First-principles data

Crystal; Symmetry; Case; Functional; Remark; Result; measured
K2Te3 (221); No. 36; -; r2SCAN+rVV10; -; surface energy γ 0.30 J m-2; -
Zr4Zn2O; C2/m; gap: HSE06; Meep, on PBEsol; -; "mask-induced best-focus difference between two pitches 7.3 nm; contrast of the reticle's dense line/space pattern 95.8 %"; -
MoGeAs; No. 12; -; r2SCAN meta-GGA; -; atomic volume 16.9 Å³/atom; -
SrBi2O6; No. 162; -; G₀W₀@r2SCAN; -; "onset energy of fast electron-initiated impact ionization (G0W0) 7.52 eV; calculated G0W0 band gap used for the impact ionization rates 3.10 eV; one-shot GW lifetime of electrons 15 eV above the bottom of the conduction band 1.96 fs"; band gap 1.93 eV (PbSb2O6 type)
InTe; No. 194; -; r2SCAN+rVV10; -; incompressibility 23 GPa; InTe (I4/mcm): bulk modulus 28.7 GPa (high-pressure diffraction)
TiFe7; No. 229; -; r2SCAN+DMFT at 600 K with a fixed double counting, paramagnetic, with an assumed rate for phonons; -; "dc resistivity ρ at T = 600 K (DMFT) 83 μΩ cm; paramagnetic-state thermoelectric power at 600 K from dynamical mean-field theory 4 μV K⁻¹"; -
Sr2In2SnS7 (100); No. 11; -; r2SCAN+rVV10; -; valence band maximum below the vacuum level 5.95 eV; -
α-CuAlCl4 (001); -; -; r2SCAN+rVV10; -; surface energy γ 0.27 J m-2; -
TlMoO2(PO4); No. 70; -; HSE06 hybrid DFT; -; calculated bandgap energy 3.84 eV; -
Pd4Al; P213; -; r2SCAN meta-GGA; -; incompressibility 177 GPa; -
Ba3CrS5; P63/mcm; -; r2SCAN, from the optical spectrum; -; ħω_p (Drude) 2.61 eV; -
PtZn2Ga; No. 194; -; r2SCAN meta-GGA; -; "mass density 10.51 g/cm³; ΔE vs. competing phases 2 meV atom⁻¹; cohesive energy 3.33 eV atom⁻¹; density of states at the Fermi energy 0.21 per eV per atom"; -
HfIrGe; Pnma; -; Eliashberg theory (on r2SCAN's linear response, with PBEsol's spin-orbit correction); -; "Sommerfeld coefficient γ (r2SCAN, SOC-corrected where applicable) 8.45 mJ/(mol K²); superconducting transition temperature from anisotropic Eliashberg theory in r2SCAN, including any correction for spin-orbit coupling 8.1 K; electron-phonon mass enhancement parameter λ at the r2SCAN level, after any spin-orbit coupling correction 1.02; superconducting critical temperature T_c (isotropic Migdal–Eliashberg, r2SCAN, with any spin–orbit coupling correction) 7.9 K; relative spread of the superconducting gap over the Fermi surface (r2SCAN, with any SOC correction) 18 %; intrinsic London penetration depth from r²SCAN, with any correction for spin-orbit coupling 107 nm"; -
Cu2HgSnS4; I-42m; -; r2SCAN+rVV10; -; "mass density 5.67 g/cm³; ΔE vs. competing phases 10 meV atom⁻¹; cohesive energy 3.48 eV atom⁻¹; density of states at the Fermi energy 0.00 per eV per atom"; density 5.66 g/cm³ (tetragonal, X-ray density)
Li2SiSe3; No. 9; -; r2SCAN+rVV10; -; maximum directional lattice thermal conductivity at 300 K from the Boltzmann transport equation with r2SCAN 4.49 W m-1 K-1; -
Mg2ScCr3S8; No. 166; -; Boltzmann equation in r2SCAN+rVV10; without scattering by spins; "ratio of κ_L in the most conductive direction to that in the least conductive at 300 K (Boltzmann transport, r²SCAN) 1.04; lattice contribution to the thermal conductivity along the least conducting axis at 300 K, calculated by solving the BTE with the r²SCAN functional 15.20 W m-1 K-1; mean phonon thermal conductivity κ_ph at 300 K calculated using r2SCAN with van der Waals corrections 15.38 W m-1 K-1"; -
Li2SbF5; No. 8; -; r2SCAN meta-GGA; -; "lightest principal electron mass 1.02 mₑ; maximum directional electron effective mass 2.28 mₑ; energy of the next band above the CBM at the same k-point, relative to the CBM 1.27 eV; smallest vertical gap to the next band up among states near the conduction band edge 0.94 eV; abs(E_c↑ − E_c↓) 0.00 eV; effective hole mass m_h* along the direction of smallest mass 1.95 mₑ"; -
Cu2ZnSiSe4; No. 31; -; r2SCAN+rVV10 with independent particles and HSE06's gap, where absorption reaches 1 per μm; -; absorption onset (α = 1 μm⁻¹) 1.96 eV; -
KAlTe2 (110); No. 140; -; r2SCAN+rVV10; -; valence band maximum below the vacuum level 3.40 eV; -
Ba3SrMo4O16; P-4; temperature: 900, bands: hse06, carriers: electrons, doping: 19; strained cells' stresses (r2SCAN+U); -; longitudinal modulus C_L as entered in AMSET 102 GPa; -
K5Hg2Te5; No. 12; -; Meep, on r2SCAN+rVV10; -; "wire-grid polarizer extinction ratio at 365 nm 8.6 dB; WGP transmittance at 365 nm 77 %"; -
CsTbBeSe3; No. 63; -; r2SCAN meta-GGA; -; "mass density 5.04 g/cm³; ΔE vs. competing phases 12 meV atom⁻¹"; -
BaGa2O3S; No. 44; -; r2SCANh; -; static dielectric constant ε_0 11.6; -
tetragonal LaVO4; I41/amd; -; phonons at Γ and the response to a field (r2SCAN); -; "DC dielectric constant specified in the AMSET settings 11.9; effective energy of the polar optical phonons 53 meV"; -